DFT results

formula  space group  case  theory  remark  result  measured
TaWMo<sub>2</sub>N<sub>4</sub>  P3m1, trigonal  -  GGA-PBEsol  -  electronic density of states near the Fermi level (within about 0.2 eV) 0.706 states/eV per atom  -
ZrTiSiGe  Pm  -  GGA-PBEsol  -  electronic density of states near the Fermi level (within about 0.2 eV) 0.276 states/eV per atom  -
LaVS<sub>4</sub>  P2/m, monoclinic  cell parameters taken from LaVSe<sub>4</sub>  rVV10  -  electronic density of states near the Fermi level (within about 0.2 eV) 0.611 states/eV per atom; near-E<sub>F</sub> spin polarization 90.20 %; largest single-site spin moment (m<sub>max</sub>) 1.574 μB  -
B2 YZn  Pm-3m, cubic  -  r2SCAN meta-GGA  -  electronic density of states near the Fermi level (within about 0.2 eV) 0.902 states/eV per atom; ⟨v<sub>F</sub>⟩ 3.854 10⁵ m/s; VRH shear modulus G 38.98 GPa; E<sub>Hill</sub> 97.71 GPa; C<sub>11</sub> 101.5 GPa; C<sub>12</sub> 48.28 GPa  C11 = 94 GPa, C12 = 46.5 GPa (single crystal, single-crystal measurement)
MnP-type RuAs  -  -3% uniaxial deformation along [001]  DFT-LDA  -  electronic density of states near the Fermi level (within about 0.2 eV) 0.957 states/eV per atom  -
InBSH4  F-43m  on the lattice of InBSF4  GGA-PBE  -  electronic density of states near the Fermi level (within about 0.2 eV) 0.264 states/eV per atom  -
WN  P6<sub>3</sub>/mmc, hexagonal  -  GGA-PBEsol  -  electronic density of states near the Fermi level (within about 0.2 eV) 0.325 states/eV per atom  -
Ni4GeSi3  R3  -1.5% biaxial strain in the (10-10) plane  GGA-PBE  -  electronic density of states near the Fermi level (within about 0.2 eV) 0.353 states/eV per atom; E<sub>strain</sub> 3.887 meV/atom; average in-plane stress (tensile positive) -3.328 GPa  -
Ge<sub>2</sub>Al<sub>2</sub>Te<sub>5</sub>  P-3m1, trigonal  external pressure of 2 GPa  rev-vdW-DF2  doubtful  electronic density of states near the Fermi level (within about 0.2 eV) 0.139 states/eV per atom  -
NbAs  P6<sub>3</sub>/mmc, hexagonal  -  GGA-PBE  -  electronic density of states near the Fermi level (within about 0.2 eV) 0.537 states/eV per atom; ⟨v<sub>F</sub>⟩ 2.490 10⁵ m/s; ħω_p (directional average) 2.422 eV; Drude plasma frequency for light polarized in the basal plane 2.471 eV; unscreened plasma frequency along c 2.321 eV; ρ × λ (directional average) 24.88 10⁻¹⁶ Ω m²  -
CoNiGe<sub>2</sub>  P2<sub>1</sub>, monoclinic  -  GGA-PBE  -  electronic density of states near the Fermi level (within about 0.2 eV) 0.506 states/eV per atom  -
Ru  -  [0001], [1-100] shear strain component = +3.38%  RPBE  -  electronic density of states near the Fermi level (within about 0.2 eV) 0.857 states/eV per atom; ⟨v<sub>F</sub>⟩ 6.471 10⁵ m/s; E<sub>strain</sub> 8.701 meV/atom; shear stress component 5.909 GPa  -